Simulation summary

According to r2SCAN meta-GGA, In2Ga2As3Sb (P3m1) (at 0.5 GPa) (remark: without LO-TO splitting) has a top optical phonon of 253 cm-1. At the DFT (PBEsol) level, the thallium scandium fluoride TlScF$_6$ (R$\bar{3}$) (+3.6% uniaxial strain along [0001], other dimensions held) (remark: without LO-TO splitting) shows a top optical phonon of 579 cm-1. According to r2SCAN0, the strontium zirconium fluoride SrZrF$_6$ (Fm$\bar{3}$m) has a calculated smallest direct gap of 10.63 eV. According to DFT (PBEsol), Na2CuAsS4 (I-42m) has a volume of 22.4 Å³/atom. At the evGW0@r2SCAN level, MgZnO2 (R3m) (+3.6% biaxial strain in the (10-10) plane, other dimensions held) shows a calculated smallest direct gap of 3.631 eV. Measurements on MgZnO2 (alloy, P63mc) find a band gap of 4.5 eV (film). At the PBEsol+DMFT level, L12 Pt$_3$Mn (-1.6% biaxial strain in the (110) plane) shows a largest lasting moment of a d shell in the paramagnet of 3.917 μB and a largest instantaneous moment of a d shell of 4.029 μB. At the DFT (PBEsol) level, the scandium palladium antimonide ScPd$_5$Sb (P4/mmm) shows a bulk modulus of 157 GPa. At the SCAN+rVV10 level, Al$_4$S$_2$Te$_3$Se (P1) shows an energy of mixing from Al2SSe2 and Al2STe2 in the Imm2 structure of 10.32 meV/atom. At the PET-MAD-S 1.6+D3(BJ) (machine-learned potential) level, Ga$_3$AgAs$_2$Se$_2$ (P$\bar{4}$m2) shows a volume of 23.5 Å³/atom. At the r2SCAN meta-GGA level, Ru2Al3 (I4/mmm) shows a phonon-limited resistivity at 300 K of 8.4 μΩ cm. According to HSE06 hybrid DFT, Ca2Zn3O5 (R3m) has a calculated band gap of 2.90 eV. According to DFT (PBEsol), ordered Ba$_{0.25}$Ca$_{0.75}$S (Cmmm) has an energy of formation of -2.15 eV/atom. According to HISS, LaTi2Si2N (I4/mmm) has a calculated band gap of 0.00 eV. At the PET-MAD-S 1.6 (machine-learned potential) level, ordered Sn$_{0.125}$Ge$_{0.125}$Si$_{0.75}$ (P3m1) shows a lowest optical phonon at the zone centre (negative if imaginary) of 56.50 cm⁻¹. At the SCAN level, the cobalt germanide CoGe$_2$ (Fm$\bar{3}$m) (on the lattice of CoSi2) shows a net moment of 0.00 μB/atom. According to rVV10, Te$_4$As$_3$PI$_4$ (P3m1) has a mean electron mass of 1.16 m_e. According to DFT (PBEsol), SrCu2P4 (I4/mmm) has an elastic constant C33 of 110.0 GPa, an elastic constant C44 of 23.56 GPa, a Poisson's ratio (Hill average) of 0.376, a longitudinal speed of sound in a polycrystal of 5.251 km/s, a transverse speed of sound in a polycrystal of 2.340 km/s and an elastic Debye temperature of 299.7 K. According to DFT (PBEsol), the rubidium palladium hydride Rb$_2$PdH$_6$ (Fm$\bar{3}$m) (+1.6% uniaxial strain along [110], other dimensions held) has a lowest optical phonon at the zone centre (negative if imaginary) of 71.86 cm⁻¹, a mean electronic relative permittivity of 2.826 and a long-wavelength refractive index (mean over directions) of 1.681. At the revTPSS level, Cu$_3$Ti intermetallic (Fm$\bar{3}$m) shows a volume of 12.5 Å³/atom. At the DFT (PBEsol) level, FeCo4Al3 (P4/mmm) shows a bulk modulus of 198 GPa. At the rVV10 level, 3R-WS$_2$ (+2.25% shear strain between [11-20] and [0001]) shows a calculated band gap of 0.96 eV. Experiment gives unstrained WS2 (3R, R3m) an optical gap of 2.07 eV. At the revTPSS level, CsSbN (C2/m) shows a density of states within about 0.4 eV of the Fermi level of 0.632 states/eV per atom. According to WC, cubic MgRbCl$_3$ (-1% biaxial strain in the (110) plane) has a lowest optical phonon at the zone centre (negative if imaginary) of 65.03 cm⁻¹. According to HSE06 hybrid DFT, AlIn3P2AsSb (P1) (+1% uniaxial strain along [010]) has a volume of 27.1 Å³/atom. At the PET-MAD-S 1.6 (machine-learned potential) level, Hg$_2$Li$_2$TeSe (C2/m) shows a volume of 26.7 Å³/atom. According to r2SCAN meta-GGA, the yttrium aluminum tin carbide Y$_6$AlSnC$_2$ (Fm$\bar{3}$m) (remark: without LO-TO splitting) has a top optical phonon of 495 cm-1. According to HSE06+D3(BJ), the copper fluoride CuF$_3$ (C2/m) (-1.6% biaxial strain in the (001) plane) has a volume of 12.0 Å³/atom. At the r2SCAN+SOC level, TaW$_2$Ti$_2$ intermetallic (I4/mmm) (on the lattice of TaW2Mo2) shows a density of states within about 0.2 eV of the Fermi level of 1.251 states/eV per atom. At the r2SCAN meta-GGA level, Bi$_3$Cs$_3$Te$_2$SSe$_3$ (Cm) shows a lattice constant a of 7.646 Å, a lattice constant b of 13.29 Å, a lattice constant c of 8.928 Å, a density of 5.932 g/cm³, a mean distance to the nearest neighbour of 3.083 Å and a β of the conventional cell of 107.0 °. According to r2SCAN meta-GGA, TiMo intermetallic (Cmmm) has a bulk modulus of 184 GPa. According to HSEsol, Pt$_3$Cu$_2$ intermetallic (R$\bar{3}$m) has a lowest optical phonon at the zone centre (negative if imaginary) of 45.25 cm⁻¹. At the GAM level, the yttrium niobium oxide YNbO$_4$ (C2/m) (remark: doubtful: it includes the strain energy of another functional's geometry) shows an energy of formation of -2.71 eV/atom.